[HSE06@PBE] WMoSe4 (Pmma), 2D slab, 1 monolayer: calculated bandgap = 2.1 eV; vs experimental value: Mo0.5W0.5Se2 (monolayer, P63/mmc): optical gap 1.57 eV (monolayer, 300 K, photoluminescence)
[HSEsol] NaLi2Sc3N3Cl3 (Cm), (010) surface, 5.0 Å film: calculated bandgap = 3.1 eV
[LAK] Li4Zn4As3P (P-43m): calculated bandgap = 1.6 eV
[DFT (PBE)] Zn2SeS(100) surface (Pmn21), film thickness 5.8 Å: calculated bandgap = 3.0 eV
[DFT-LDA] MoPt(001) surface (Pmma), film thickness 19.6 Å: calculated bandgap = 0.0 eV
[rev-vdW-DF2] 4H-SiC (P63mc), (10-10) surface, 10.7 Å film, hydrogen-capped: calculated bandgap = 2.6 eV; vs experimental value: bulk SiC (4H polytype, P63mc): band gap 3.26 eV
[r2SCAN meta-GGA] alpha-Sr2CrO4(001) surface, film thickness 6.4 Å: calculated bandgap = 0.0 eV; vs experimental value: Sr2CrO4 (I4/mmm): band gap 0.3 eV (film, in-plane optical conductivity)
[HSE06 hybrid DFT] KLaHfTiO6 (F-43m): calculated bandgap = 3.8 eV
[PW91] rutile TiO2 (P42/mnm), (001) surface, 5.9 Å film: calculated bandgap = 2.7 eV; vs experimental value: bulk TiO2 (rutile, P42/mnm): band gap 3.05 eV (298 K)
[optB88-vdW] SnPbGe2Se4 (Pm): calculated bandgap = 0.7 eV
[r2SCAN meta-GGA] ilmenite-type ZnGeO3: calculated bandgap = 2.7 eV
[PBE0@PBE] SnZnSe2 (R3m), 2D slab, 1 monolayer: calculated bandgap = 2.8 eV